* AgSc intermetallic, (110)-oriented slab, around 7 Å in thickness: DFT (r2SCAN) work function 3.60 eV
* TiPtSe₂Te₂, 2D form: DFT (PBE) (remark: doubtful) work function 4.99 eV
* RuCuBC (space group Amm2, no. 38), (010) facet, 7.0 Å slab: DFT (PBEsol) work function 4.91 eV
* Co2NiSi6 (space group P-3m1), (10-10) surface, 13.1 Å film: DFT (PBE) work function 4.72 eV
* Co₂Al₅ intermetallic (space group C2/m, no. 12), (100) facet, 12.6 Å slab: DFT (PBE) work function 4.31 eV
* WC-type niobium mononitride (space group P6̄m2, no. 187), (112̄0) facet, 4.4 Å slab: DFT (PBEsol) work function 3.86 eV; vs observed: NbN (phase not stated): work function 3.92 eV
* WReSe₄ (tungsten rhenium selenide) (space group Cm, no. 8), 2D form, N = 3 layers: PBE+D3(BJ) work function 4.14 eV
* WS₂ (tungsten disulphide), 2D form: DFT (PBEsol) work function 5.62 eV
* Ti₃TaNi₂Al₆ intermetallic (space group P2/m, no. 10), (100) facet, 6.7 Å slab: DFT (PBE) work function 4.64 eV
* Fe₂CoNi intermetallic (space group Pmmm, no. 47), (110) facet, 6.1 Å slab: DFT (PBEsol) work function 5.02 eV
* AgSe (space group F-43m), (110) surface, 6.3 Å film: r²SCAN+D3(BJ) work function 5.93 eV
* HfSeTe, neutral Te on the Se site (TeSe) in a sheet, cell size N_atoms = 48: DFT (r2SCAN) (remark: doubtful) work function 4.74 eV
* Sc₂CN (space group P4/mmm, no. 123), (110) facet, 6.9 Å slab: DFT (PBE) work function 4.14 eV
* graphite (carbon) (space group P6₃/mmc, no. 194), 2D form, 1L nanosheet: hybrid DFT (HSE06) (remark: doubtful) work function 4.30 eV; vs observed: C (graphene, P63/mmc): work function 4.5 eV (monolayer, UPS)
* TaNb₂N₃ (tantalum niobium nitride) (space group Cm, no. 8), (010) facet, 7.3 Å slab: DFT (PBE) work function 4.24 eV
* MnP-type nickel germanide, (010) facet, 3.5 Å slab: DFT (PBE) work function 4.85 eV